KN3 (space group C2/m) / PBEsol, harmonic / minimum PBEsol ω_opt at Γ (< 0 if imaginary) 83 cm⁻¹ / PBEsol wavenumber of the highest mode at q = 0 with no LO-TO correction 2141 cm⁻¹ / lowest phonon frequency at cell-doubling q-points (PBEsol, negative if imaginary) -14 cm⁻¹ / PBEsol highest phonon frequency ω_max 2216 cm⁻¹; vs lab value: KN3 (I4/mcm): highest zone-centre phonon = 2002 cm⁻¹ (infrared)
Na2BeO2 (space group Ibam) / PBEsol, harmonic / minimum PBEsol ω_opt at Γ (< 0 if imaginary) 150 cm⁻¹ / PBEsol wavenumber of the highest mode at q = 0 with no LO-TO correction 872 cm⁻¹ / lowest phonon frequency at cell-doubling q-points (PBEsol, negative if imaginary) 91 cm⁻¹ / PBEsol frequency of the most unstable phonon mode (negative, or 0 if no mode is unstable) 0 cm⁻¹ / PBEsol highest phonon frequency ω_max 883 cm⁻¹ / centroid of the PBEsol phonon density of states 375 cm⁻¹
LiVN2 (space group Pna2_1) / PBEsol, harmonic / minimum PBEsol ω_opt at Γ (< 0 if imaginary) 162 cm⁻¹ / PBEsol wavenumber of the highest mode at q = 0 with no LO-TO correction 911 cm⁻¹ / lowest phonon frequency at cell-doubling q-points (PBEsol, negative if imaginary) 101 cm⁻¹ / PBEsol frequency of the most unstable phonon mode (negative, or 0 if no mode is unstable) 0 cm⁻¹ / PBEsol highest phonon frequency ω_max 934 cm⁻¹ / centroid of the PBEsol phonon density of states 426 cm⁻¹
Ba2SrTeO6 (space group R-3) / PBEsol, harmonic / minimum PBEsol ω_opt at Γ (< 0 if imaginary) 38 cm⁻¹ / PBEsol wavenumber of the highest mode at q = 0 with no LO-TO correction 704 cm⁻¹ / lowest phonon frequency at cell-doubling q-points (PBEsol, negative if imaginary) 45 cm⁻¹ / PBEsol frequency of the most unstable phonon mode (negative, or 0 if no mode is unstable) 0 cm⁻¹ / PBEsol highest phonon frequency ω_max 705 cm⁻¹ / centroid of the PBEsol phonon density of states 287 cm⁻¹